Calculated properties

Formula & Symmetry & Case & Theory & Result & measured \\
\hline
SnSi3C2Ge2 & Pmm2 & +1% biaxial strain in the (001) plane & r2SCAN & lattice constant a 3.172 Å; lattice constant b 7.900 Å; lattice constant c 5.364 Å; density 4.599 g/cm³; mean distance to the nearest neighbour 2.087 Å; shortest distance from Ge to its first shell of neighbours 2.387 Å & - \\
C40 CrSi$_{2}$ & - & under 4.5 GPa pressure & r2SCAN & lattice constant a 4.337 Å; lattice constant c 6.279 Å; density 5.269 g/cm³; mean distance to the nearest neighbour 2.438 Å; shortest distance from Si to its first shell of neighbours 2.437 Å; longest distance from Si to its first shell of neighbours 2.508 Å & CrSi2 (C40, P6222) at ambient pressure: density = 4910 kg/m³; CrSi2 (P6222) at ambient pressure: a = 4.422 Å \\
rhombohedral GaAlO$_{3}$ & R3, no. 146 & - & PBE & lattice constant a 4.995 Å; lattice constant c 13.64 Å; density 4.889 g/cm³; mean distance to the nearest neighbour 1.898 Å & - \\
tetragonal ordered Hf$_{0.5}$Zr$_{0.5}$O$_{2}$ & P4/mmm, no. 123 & - & PBE & lattice constant a 3.603 Å; lattice constant c 5.096 Å; density 8.377 g/cm³; mean distance to the nearest neighbour 2.203 Å & - \\
ZrSnS2Se2 & Pm & +2.4% biaxial strain in the (100) plane & PBE+D3(BJ) & lattice constant a 5.744 Å; lattice constant b 3.767 Å; lattice constant c 6.731 Å; density 4.927 g/cm³; mean distance to the nearest neighbour 2.599 Å; shortest distance from Se to its first shell of neighbours 2.680 Å & - \\
ScAlN2 & P4/mmm & - & PBEsol & lattice constant a 3.037 Å; lattice constant c 4.315 Å; density 4.171 g/cm³; mean distance to the nearest neighbour 2.147 Å; shortest distance from Al to its first shell of neighbours 2.147 Å; longest distance from Al to its first shell of neighbours 2.157 Å & - \\
hexagonal Mo$_{3}$VS$_{8}$ & P-6m2, no. 187 & biaxially strained by -4.5% in the (0001) plane & PBE+D3(BJ) & lattice constant a 3.005 Å; lattice constant c 24.30 Å; density 5.202 g/cm³; mean distance to the nearest neighbour 2.355 Å; shortest distance from V to its first shell of neighbours 2.306 Å; longest distance from V to its first shell of neighbours 2.306 Å & - \\
Hf4ZrCN4 & Imm2 & - & r2SCAN & lattice constant a 3.222 Å; lattice constant b 4.550 Å; lattice constant c 16.10 Å; density 12.29 g/cm³; mean distance to the nearest neighbour 2.252 Å; shortest distance from C to its first shell of neighbours 2.236 Å & - \\
orthorhombic Pb$_{3}$S$_{2}$Se & Cmcm, no. 63 & - & PBE & lattice constant a 6.082 Å; lattice constant b 18.24 Å; lattice constant c 6.082 Å & - \\
cubic As & Pm-3m, no. 221 & - & r2SCAN+D3(BJ) & lattice constant a 2.688 Å; density 6.406 g/cm³; mean distance to the nearest neighbour 2.688 Å; shortest distance from As to another atom 2.688 Å & As (A7, R-3m): density = 5.72 g/cm³ (298 K) \\
rhombohedral Hf$_{2}$Si$_{3}$C$_{4}$Ge & R3m, no. 160 & biaxially strained by +3% in the (0001) plane & rev-vdW-DF2 & lattice constant a 3.288 Å; lattice constant c 45.79 Å; density 6.530 g/cm³; mean distance to the nearest neighbour 2.020 Å; shortest distance from Hf to its first shell of neighbours 2.076 Å; longest distance from Hf to its first shell of neighbours 2.247 Å & - \\
hexagonal-diamond Ge & P6$_{3}$/mmc, no. 194 & - & PBEsol & lattice constant a 3.997 Å; lattice constant c 6.584 Å; density 5.296 g/cm³; mean distance to the nearest neighbour 2.451 Å & Ge (P63/mmc): a = 3.986, c = 6.577 Å (nanostructure, synchrotron X-ray diffraction); Ge (diamond, Fd-3m): density = 5.32 g/cm³ (298 K) \\
trigonal Ge$_{2}$Si & P3m1, no. 156 & - & r2SCAN & lattice constant a 3.934 Å; lattice constant c 19.51 Å; density 4.403 g/cm³; mean distance to the nearest neighbour 2.411 Å; shortest distance from Si to its first shell of neighbours 2.392 Å; longest distance from Si to its first shell of neighbours 2.418 Å & - \\
trigonal AlBP$_{2}$ & P3m1, no. 156 & - & PBEsol & lattice constant a 3.488 Å; lattice constant c 5.993 Å; density 2.623 g/cm³; mean distance to the nearest neighbour 2.080 Å & - \\
monoclinic ordered Sn$_{0.25}$Ge$_{0.75}$Se & Pm, no. 6 & biaxially strained by -0.75% in the (001) plane & rev-vdW-DF2 & lattice constant a 4.388 Å; lattice constant b 3.930 Å; lattice constant c 11.19 Å; density 5.615 g/cm³; mean distance to the nearest neighbour 2.617 Å; shortest distance from Sn to its first shell of neighbours 2.787 Å & - \\
trigonal ordered Cd$_{0.5}$Zn$_{0.5}$O & P3m1, no. 156 & - & PBE & lattice constant a 3.438 Å; lattice constant c 17.00 Å; density 6.004 g/cm³; mean distance to the nearest neighbour 2.071 Å & - \\